{"compound": "rhombohedral chromic chloride", "system": "two-dimensional crystal, 1 layer thick", "method": "rev-vdW-DF2", "conduction band minimum below the vacuum level [eV]": 4.99}
{"compound": "tetragonal germanium ditelluride", "space_group": "P4₁2₁2, no. 92", "method": "DFT-HSE06", "ΔH_f [eV/atom]": 0.01}
{"compound": "Rb2PBr5", "system": "(100) film, about 12 Å thick (on the ordered crystal's own axes), with Cl for the outermost Br", "method": "DFT-HSE06", "theoretical E_gap [eV]": 3.07}
{"compound": "orthorhombic As1 Ti2", "space_group": "Pnma, no. 62", "system": "(001) surface plane, 16.3 Å thick film", "method": "optB88-vdW", "work function [eV]": 4.22}
{"compound": "tetragonal Nb14 Pt1 V1", "space_group": "P4/mmm, no. 123", "method": "r2SCAN+SOC", "N(E) within ~0.4 eV of E_F [states/eV per atom]": 1.053}
{"compound": "cubic N4 Y1 Zr3", "space_group": "Pm3̄m, no. 221", "system": "neutral point defect Cᵢ, relative to the pure elements, supercell of 32 atoms", "method": "LAK", "remark": "doubtful: it includes the strain energy of another functional's geometry", "defect formation enthalpy ΔH_f [eV]": 4.26}
{"compound": "tetragonal Mg1 Pd2 Y1", "space_group": "P4/mmm, no. 123", "system": "(110) surface plane, 4.8 Å thick film", "method": "DFT-HSE06", "N(E) within ~0.2 eV of E_F [states/eV per atom]": 0.420}
{"compound": "HfTiV2Se8", "system": "neutral Se vacancy (next to 2 Hf and 1 V) in a sheet, 36-atom cell", "method": "DFT-PBEsol", "remark": "doubtful", "vertical distance between the top and bottom atoms [Å]": 3.425, "mean radial displacement of the defect's first coordination shell (positive outward) [Å]": 0.333, "largest displacement magnitude among host-lattice atoms [Å]": 0.437}
{"compound": "monoclinic Co2 Cu1 O4 Pt1", "space_group": "P2/m, no. 10", "method": "DFT-PBEsol", "N(E) within ~0.4 eV of E_F [states/eV per atom]": 0.463, "mixing energy relative to PtCoO₂ and CuCoO₂ in the R3̄m structure [meV/atom]": 22.30}
{"compound": "tetragonal silver antimony disulfide", "space_group": "P4mm, no. 99", "method": "MACE-MPA-0 (machine-learned potential)", "volume per atom [A^3/atom]": 23.4, "measured": "AgSbS2 (C2/c): volume 23.17 Å³/atom (diffraction)"}
{"compound": "rhombohedral C7 Nb2 Ta4 V1", "space_group": "R3m, no. 160", "system": "point defect Si_C (site 6 of 7), 4.76% Si-doped", "method": "optB88-vdW", "N(E) within ~0.4 eV of E_F [states/eV per atom]": 0.381}
{"compound": "rhombohedral Al1 O6 Sc2 V1", "space_group": "R3, no. 146", "system": "point defect Si_Al, sublattice concentration 1/4", "method": "r2SCAN+rVV10", "ΔE_sub [eV]": 1.74}